amorphous oxide of Ga and Zn in the atomic ratio 1:1, Ga atom (neighbours O at 1.83, 1.83, 1.85 and 1.85 Å; nearest metal Ga at 3.04 Å; 4.7 Å from the defect) at an O vacancy holding one H (charge 0; as H on metal; the missing O was bonded to 2 Ga and 1 Zn; nearest metals Ga at 1.6 Å, Ga at 2.0 Å, Zn at 2.2 Å, Ga at 3.3 Å and Ga at 3.5 Å) / HSE06 on r2SCAN geometries (remark: a learned potential made the glass; it may ionize in a larger cell; this form is never the stable one in HSE06) / net s spin on the atom (in its PAW sphere) 0.004 electrons / net p spin on the atom (in its PAW sphere) 0.002 electrons / net d spin on the atom (in its PAW sphere) 0.001 electrons
Mg-Hf co-doped wurtzite Al0.75Sc0.25N with 2.08% Mg and 2.08% Hf on the cation sites, fully relaxed Al34Sc12HfMgN48 supercell, one special quasi-random structure / DFT-PBEsol / static permittivity perpendicular to c (at fixed strain) 9.72 / static permittivity along c (at fixed strain) 13.09
gas-phase reaction Hacac → CH3C(O)CHCCH2 + H2O, Hacac: acetylacetone (enol) / rev-vdW-DF2//PBE0-D3(BJ) (remark: not checked against measurements) / reaction enthalpy at 298 K 176.5 kJ/mol
gaseous Rh(acac)⁻, doublet, anion of: (acetylacetonato)rhodium / ωB97X-D3(BJ) (remark: a ground state's spin is unsure) / Rh-O distance (center to ligand) 2.170 Å / O-Rh-O angle 92 degrees
free-standing (111) slab of monoclinic (P21/c) HfO2 with 5 cation layers, with 3 adsorbed H2O per face in a 49 Å² surface unit cell / PBEsol on r2SCAN+rVV10 geometries (remark: the same calculation in r2SCAN+rVV10 missed its lab check) / surface energy (mean of both faces, relative to the crystal and free H2O at 0 K) 0.0 J/m² / energy change from the bare film (per H2O taken up, negative if favorable) -1.445 eV
hydroxylated bixbyite-phase In2O3(111) with 3.4 × 10¹⁴ bridging OH per cm², band of the bend of OH bonded to three In (the higher in wavenumber of 2 such; one mode per cell) at the reacting site before the step O-H* + MoO2Cl2 → O-MoO2Cl* + HCl, 1.8 nm² surface cell / r2SCAN+rVV10 (remark: such values missed their lab check in r2SCAN+rVV10) / harmonic wavenumber 641 cm-1 / harmonic wavenumber with D in place of H 487 cm-1
w-Al0.67Sc0.33N with 6.25% O on the anion sublattice and 2.08% compensating vacancies on the cation sublattice, fully relaxed Al31Sc16N45O3 supercell, one special quasi-random structure / r2SCAN+rVV10 (remark: this method missed its lab check) / optical permittivity perpendicular to c 4.85 / optical permittivity along c 5.02
an O vacancy near the interface of amorphous Al2O3 on β-Ga2O3(-201), 3.3 Å into the β-Ga2O3 from interface 1, total charge +1, reaction: H in the O vacancy → the vacancy + H on a nearby anion / r2SCAN + harmonic transition-state theory (remark: one path at one site in one model; only H's modes are counted; no tunnelling; not checked against measurements) / kinetic isotope effect on the forward rate, hydrogen over deuterium (at 125 °C) 1.7 / kinetic isotope effect on the forward rate, hydrogen over deuterium (at 400 °C) 1.5
GaF3(01-12) slab at its fivefold-coordinated site, ligand transfer F* + TiCl4 → Cl* + TiFCl3, which hands Cl to a top Ga atom (originally bonded to 5 F), 2.01 nm² supercell / RPBE//r2SCAN+rVV10 (remark: not checked against measurements; the ligand ends on another atom) / reaction energy (from the separated reactants to the separated products) -0.37 eV / desorption energy of the gaseous product -0.78 eV
aqueous Si(OH)-Si under the dimer of a nine-atom cage cut from Si(100) and capped with H, before any attack on the bond shown by the dash / B3LYP-D4/C-PCM / Si-Si distance (bond to the leaving group) 2.359 Å
α-Al2O3, tungsten interstitial, charge +1, spin 1/2, about Ci symmetry, nucleus: O with 4 Al at 1.87 to 2.14 Å and 1 W at 2.15 Å, 2.15 Å from the atom with the most spin, mean of 2 alike / DFT-HSE06 / isotropic ¹⁷O hyperfine coupling a 0.34 MHz / axial ¹⁷O hyperfine coupling b (A∥ = a + 2b) -2.96 MHz / quadrupole coupling eQVzz/h of ¹⁷O 1.76 MHz / field-gradient asymmetry η 0.79 / net spin on the atom (in its Voronoi cell) 0.023 electrons / net p spin on the atom (in its PAW sphere) 0.007 electrons
ZrOs [Pm-3m] / RPBE / lattice constant a 3.299 Å [lab value: a = 3.263 Å (diffraction)]
isolated Fe⁰–Se⁰ atom pair, most stable electronic state found within the spin-unrestricted approach / scalar-relativistic MP2 (remark: unlike r2SCAN's) / net number of unpaired spins (0.4 Å apart) 0.00 / net number of unpaired spins (0.7 Å apart) 0.00 / net number of unpaired spins (1.1 Å apart) 0.00 / net number of unpaired spins (1.2 Å apart) 0.00 / net number of unpaired spins (1.3 Å apart) 0.00 / net number of unpaired spins (1.4 Å apart) 0.00
TaC [Fm-3m], Cl bound to the C vacancy / DFT-r2SCAN (remark: not checked against measurements; the small cell strains the interstitial, raising its energy) / log10 of the vacancies per host atom needed to trap half of the Cl (100 °C) -73.7 / log10 of the vacancies per host atom needed to trap half of the Cl (400 °C) -40.5 / log10 of the vacancies per host atom needed to trap half of the Cl (800 °C) -25.1
bare C54-phase TiSi2(001), Si atom (bonded to 3 H, and to Si and Ti of the surface) of intact adsorbed Si2H6, adsorbed at a surface density of 0.64 × 10¹⁴ per cm² / r2SCAN on r2SCAN+rVV10 geometries (remark: the thin slab distorts; the surface is metastable, as it has a lower form; partly dissociated, with a bond stretched by over 18%; at best metastable, as a reacted form is lower) / Bader charge of Si (ground state) 1.61 e / Bader charge of Si (with the core hole, counting its charge) 0.63 e / adsorbate's gain of Bader electrons with the core hole (which overstates the charge transfer) 0.98
amorphous InGaZnO4 with a low mass density of 5.24 g cm⁻³, In atom (neighbours O at 2.11, 2.12, 2.14, 2.19, 2.24 and 2.36 Å; nearest metal Ga at 3.00 Å; 5.23 Å from the defect) at an O vacancy (charge +1; the missing O was bonded to 1 In and 2 Zn; nearest metals Zn at 1.7 Å, In at 2.2 Å, Zn at 2.3 Å, Zn at 3.7 Å and In at 4.0 Å) / DFT-r2SCAN (remark: a learned potential made the glass; this form is never the stable one in HSE06) / net s spin on the atom (in its PAW sphere) 0.004 electrons / net p spin on the atom (in its PAW sphere) 0.003 electrons / net d spin on the atom (in its PAW sphere) 0.002 electrons
monoclinic ZrO2(-111) hydroxylated to 4.5 bridged OH groups/nm², O atom (bonded to H and C, and to Zr of the surface; donating an H bond to O) of intact adsorbed EtOH, adsorbed at a surface density of 0.75 × 10¹⁴ per cm² / HSE06 ΔSCF on r2SCAN+rVV10 geometries (remark: not checked against measurements; a bond of the surface opens) / core-level O 1s binding-energy shift (relative to O bonded to H and C in gaseous EtOH) -1.56 eV
Si4O5N2 in the amorphous state, one Ne atom, lowest-energy interstitial site of one cell, centre 2.85 Å from the nearest pristine host atom, shortest contact with the host Ne···O 2.87 Å, static configuration / r2SCAN+rVV10 (remark: a learned potential made the glass) / Bader charge of Ne -0.02 e / largest displacement of an atom of the glass 0.02 Å / strain energy of the glass 0.00 eV
fluorinated wurtzite ZnO(10-10), with 11.9 F per nm², reaction ZnH2* → Zn vacancy + ZnH2(g) at a top Zn atom (originally bonded to 4 F and 1 O), 1.34 nm² cell / HSE06-D3(BJ)//r2SCAN+rVV10 (remark: not checked against measurements; a state may be metastable; the surface is metastable, as it has a lower form) / desorption energy of the etch product 1.94 eV
amorphous oxide of In and Ga in the atomic ratio 1:1, In atom (bonded to 6 O; 3.23 Å from the defect) at interstitial H (charge -1; as a hydroxyl; nearest metals Ga at 2.4 Å, Ga at 2.5 Å, Ga at 2.5 Å, Ga at 2.8 Å and In at 2.9 Å) / DFT-r2SCAN (remark: not checked against measurements; a learned potential made the glass; it may ionize in a larger cell; metals trap two of the electrons, and in HSE06 such forms are almost never as stable as charge +1; includes a lasting rearrangement of the glass; without the cell's charged background, about 0.2 eV higher per unit of positive charge; with the core hole its sign may differ) / initial-state In 1s binding-energy shift (relative to its element's mean in the defect-free film) -0.45 eV / initial-state In 1s binding-energy shift (relative to the same atom without the defect) -0.54 eV
diffusion of the Al self-interstitial along the Σ5 (310)[001] symmetric tilt grain boundary in θ-CuAl2 / DFT-r2SCAN (remark: not checked against measurements; may depend on the cell's width) / migration barrier (along [001]) 1.11 eV / migration barrier (along [1-30]) 1.38 eV
short-circuited W(110)/Hf0.5Zr0.5O2(001)/W(110) capacitor with a polar Pca2_1 film, 8-cation-layer ordered-alloy film, bcc-W electrodes strained to the film lattice, monodomain, sharp interfaces, P relative to cubic fluorite, topmost cation layer fully substituted with Y, 1/2 O vacancies at the top interface per cation in that layer, P pointing toward the top electrode / RPBE on r2SCAN+rVV10 geometries (remark: the same calculation in HSE06 missed its lab check) / electron barrier (interface that the polarization points away from) 1.25 eV / electron barrier (interface that the polarization points toward) 0.91 eV / hole barrier (interface that the polarization points away from) 2.88 eV / hole barrier (interface that the polarization points toward) 3.22 eV
amorphous SiO2 with a surface OH density of 4.1 nm⁻², band of the twist of SiH2 bonded to two O (mixed with the symmetric Si-O stretch of O bonded to two Si; motion of the slab's own bonds; one mode per cell) at the reacting site after the step O-H* + O-SiH3* → (O)2SiH2* + H2 (earlier: SiH3(NiPr2) binds at O-H and loses NiPr2 as HNiPr2), 1.5 nm² surface cell / r2SCAN+rVV10 (remark: one small patch, and a learned potential made the glass; the product may have lower forms; less sure, as it couples to atoms that were held) / share of the named motion in the band 49 %
amorphous oxide of Ga and Zn in the atomic ratio 5:1, O atom (neighbours Ga at 1.79 Å (which has 4 O), Ga at 1.81 Å (5 O); 2.86 Å from the defect) at an O vacancy holding one H (charge -1; as H on metal; the missing O was bonded to 3 Ga; nearest metals Ga at 1.5 Å, Ga at 1.7 Å, Ga at 2.1 Å, Ga at 3.2 Å and Ga at 3.4 Å) / r2SCAN ΔSCF (remark: not checked against measurements; a learned potential made the glass; metals trap two of the electrons, and in HSE06 such forms are almost never as stable as charge +1; without the cell's charged background, about 0.2 eV higher per unit of positive charge) / core-level O 1s binding-energy shift (relative to its element's mean in the defect-free film) -1.07 eV
Ta2Si [I4/mcm], oxygen interstitial / RPBE + defect scattering theory (remark: not checked against measurements; spin-orbit coupling would change it) / residual resistivity in the dilute limit (averaged over directions) 28.7 μΩ cm per at.%
COOH adsorbed on Ir(211) / rev-vdW-DF2 / net Bader charge on the adsorbate -0.33 e / work function change on adsorption (one adsorbate per 1.09 nm²) -0.45 eV / highest harmonic wavenumber of the adsorbate 3502 cm-1
Ni2Si [Pnma], random distribution of Si on the Ni sublattice, 12.0 defects per 100 lattice sites, i.e. 18% of the Ni sublattice / DFT-PBEsol (remark: many defects may have changed form on relaxing; a cell changed shape, which a film might not allow) / density 6.71 g/cm³ / volume change from the perfect crystal with as many sites (uncertain by 0.5 points or more) 4.8 %
Al3Zr [I4/mmm], interstitial N, D023 structure / RPBE + defect scattering theory (remark: not checked against measurements; another form has nearly the same energy) / residual resistivity in the dilute limit (averaged over directions) 22.5 μΩ cm per at.%
amorphous In-Ga-Zn-O (In:Ga:Zn = 3:1:2), Zn atom (bonded to 4 O; 3.52 Å from the defect) at an O vacancy holding two H (charge +2; as one H on metal and a hydroxyl; the missing O was bonded to 1 In, 1 Ga and 2 Zn; nearest metals Zn at 1.7 Å, Ga at 2.0 Å, Zn at 2.1 Å, In at 3.0 Å and Ga at 3.4 Å) / LAK on r2SCAN geometries (remark: such values missed their lab check; a learned potential made the glass; includes a lasting rearrangement of the glass) / quadrupole coupling C_Q of ⁶⁷Zn 20.7 MHz
interstitial B at the metastable form of the coincidence interface of tetragonal MoSi2(110) with O-terminated α-quartz SiO2(0001), ground-state solute site, one solute per 1.59 nm² of interface, lattice-matched at 9:7 surface cells with a 19° twist, SiO2 strained by 4.4% and 4% / DFT-r2SCAN (remark: an idealized interface, with no sites tried inside the SiO2; the partner has distorted; the clean interface may be only metastable; the host has moments that may be an artifact) / shortest B-Si distance from the solute 2.02 Å / shortest B-Mo distance from the solute 2.29 Å / Bader charge of the B solute -1.75 e / Voronoi volume of the B solute 9.7 Å³
ordered Hf0.5Zr0.5O2 [P-1], tantalum interstitial, ordered phase of the alloy / DFT-r2SCAN (remark: the spin is unsure; a lower state may be missing) / unpaired electrons (charge +5) 0.0 / unpaired electrons (charge +4) 1 / unpaired electrons (charge +2) 1 / unpaired electrons (charge +1) 0.0 / local moment on the Ta atom (charge +4, in its PAW sphere) 0.44 μB / local moment on the Ta atom (charge +2, in its PAW sphere) 0.40 μB
the gas-phase reaction LaCp3(NCMe) → LaCp3 + MeCN, NCMe: acetonitrile / a collision-limit estimate on PBE0-D3(BJ) (remark: not checked against measurements) / log10 of an upper bound on the high-pressure rate constant in s⁻¹ (200 °C) 9.9 / log10 of an upper bound on the high-pressure rate constant in s⁻¹ (300 °C) 11.2 / log10 of an upper bound on the high-pressure rate constant in s⁻¹ (400 °C) 12.1